| Crystal | Space group | Case | Functional | Remark | Result | experiment |
|---|---|---|---|---|---|---|
| TaSn2PtSe8 | P3m1 | P substituting for Se (site 5 of 8), 1 in 32 | rVV10 | - | density of states within about 0.4 eV of the Fermi level 0.330 states/eV per atom | - |
| CoSb2O6 | P-31m | - | DFT-HSE06 | not the ground state | calculated widest gap near the Fermi level 3.031 eV; calculated gap between filled and empty levels 3.031 eV; largest spin moment on one atom 2.775 μB | CoSb2O6 (P42/mnm): optical gap 1.82 eV (powder, UV-visible spectroscopy), ordered moment 3.3 μB (powder, for Co, neutron diffraction) |
| Cu₅Au | Cmmm, orthorhombic | (1 0 0) face, thickness t = 3.7 Å | DFT-PBEsol | - | surface energy 1.7 J/m² | - |
| SnPdScLi | F-43m, cubic | Tl at the Sn position, 1/8 substitution | DFT-r2SCAN | - | substitution energy 1.1 eV | - |
| Si₃CSn₂ | Cm, monoclinic | (0 1 0) face, thickness t = 5.8 Å | MS1 | - | work function 4.9 eV | - |
| Zr3RhGa5 | P31m | neutral Rh interstitial, 27-atom cell | r2SCAN+rVV10 | - | density of states within about 0.4 eV of the Fermi level 0.360 states/eV per atom | - |
| AlTi₂C MAX phase | P6₃/mmc, hexagonal | Sc at the Ti position, 1/16 substitution | HSEsol | - | density of states within about 0.4 eV of the Fermi level 0.286 states/eV per atom | - |
| AgPt₃ | R-3m, rhombohedral | (11-20) face, thickness t = 5.5 Å | HISS | - | work function 5.3 eV | - |
| Ag₅Pt | P-62m, hexagonal | (10-10) face, thickness t = 8.5 Å | DFT (LDA) | - | density of states within about 0.2 eV of the Fermi level 0.310 states/eV per atom | - |
| AlTi₃C | Pm-3m, cubic | As at the Al position, doped with 14.3% arsenic | DFT-r2SCAN | - | density of states within about 0.4 eV of the Fermi level 0.731 states/eV per atom | - |
| barium hexafluoroplumbate (BaPbF₆) | R-3, rhombohedral | (11-20) face, thickness t = 7.4 Å | mBEEF | - | ionization potential 10.0 eV | - |
| Be₂Sn₂P₂BiSb | P1, triclinic | - | HSE12 | - | calculated band gap 0.7 eV | - |